Computed values

We ran r²SCAN+U on Ni1 O6 Pt2 Rb2 (space group No. 12) and found that its volume is 15 Å3/atom.
When Rb2KCrOF5 (space group Fmm2) is calculated with r²SCAN+U, the volume is 17 Å3/atom.
When D019 Mn3Ge is calculated with r²SCAN, the volume is 14 Å3/atom.
When Pd2 Ti3 Zn1 (space group No. 47) is calculated with r²SCAN, the volume is 15 Å3/atom.
When C11H11BrO2S (space group No. 9) is calculated with r²SCAN+rVV10, the volume is 10 Å3/atom.
We ran r²SCAN on Ac1 F8 In1 Na2 (space group No. 10) and found that its volume is 14 Å3/atom.
When Ir1 O12 Y6 (space group No. 148) is calculated with r²SCAN, the volume is 13 Å3/atom.
We ran r²SCAN on Ba1 In1 Mg1 (space group No. 44) and found that its volume is 34 Å3/atom.
We ran r²SCAN on Cu1 Rh1 S2 (space group No. 166) and found that its volume is 18 Å3/atom.
We ran r²SCAN on Gd1 Pb3 (space group No. 221) and found that its volume is 29 Å3/atom. In the lab, Gd1 Pb3 (Pm-3m) shows a volume of 28.13 Å³/atom (diffraction).
We ran r²SCAN on Ga1 Ni6 Ta1 (space group No. 187) and found that its volume is 12 Å3/atom.
When Cd1 O4 U1 (space group No. 166) is calculated with r²SCAN, the volume is 13 Å3/atom. Measurements on Cd1 O4 U1 (Cmmm) find a volume of 14.09 Å³/atom (diffraction).
We ran r²SCAN on Ni3 Sc2 (space group No. 64) and found that its volume is 15 Å3/atom.
When Ba2 O6 Rh1 Y1 (space group No. 225) is calculated with r²SCAN, the volume is 14 Å3/atom.
We ran r²SCAN+rVV10 on C2H9N9O (space group No. 2) and found that its volume is 8 Å3/atom.
We ran r²SCAN+rVV10 on Rb2Tl2HgBr6 (space group C2/m) and found that its volume is 37 Å3/atom.
When Cu2 Dy1 Gd1 O4 (space group No. 164) is calculated with r²SCAN, the volume is 16 Å3/atom.
When Mn1 Ni2 (space group No. 12) is calculated with r²SCAN, the volume is 12 Å3/atom.
When Ge1 La4 Sb2 Te1 (space group No. 10) is calculated with r²SCAN+rVV10, the volume is 34 Å3/atom.
When Ba4PdAu (space group P4/mmm) is calculated with r²SCAN, the volume is 40 Å3/atom.
We ran r²SCAN on SrAg2Ga (space group Pnma) and found that its volume is 23 Å3/atom.
When Sb1 Sc2 (space group No. 129) is calculated with r²SCAN, the volume is 23 Å3/atom. Measurements on it find a volume of 23.09 Å³/atom (293 K, diffraction).
We ran r²SCAN+U+rVV10 on I6 In2 Mn1 Sn1 (space group No. 146) and found that its volume is 40 Å3/atom.
We ran r²SCAN+rVV10 on Cl8 H2 K1 Np1 (space group No. 2) and found that its volume is 26 Å3/atom.
We ran r²SCAN on kappa-phase Hf9W4Fe and found that its volume is 20 Å3/atom.
When Au1 Ce1 Cs1 S3 (space group No. 11) is calculated with r²SCAN+rVV10, the volume is 29 Å3/atom.
We ran r²SCAN+rVV10 on La2 Li1 Te4 (space group No. 11) and found that its volume is 31 Å3/atom.
When Ag5 Al1 Zn2 (space group No. 55) is calculated with r²SCAN, the volume is 16 Å3/atom.
When In4 Pd2 Sr1 Y1 (space group No. 38) is calculated with r²SCAN, the volume is 23 Å3/atom.
We ran r²SCAN+U on O10 Th4 U1 (space group No. 166) and found that its volume is 14 Å3/atom.
When Ga1 Rh2 Zn2 (space group No. 127) is calculated with r²SCAN, the volume is 15 Å3/atom.
We ran r²SCAN+rVV10 on Ca1 Hf1 Sb2 (space group No. 160) and found that its volume is 28 Å3/atom.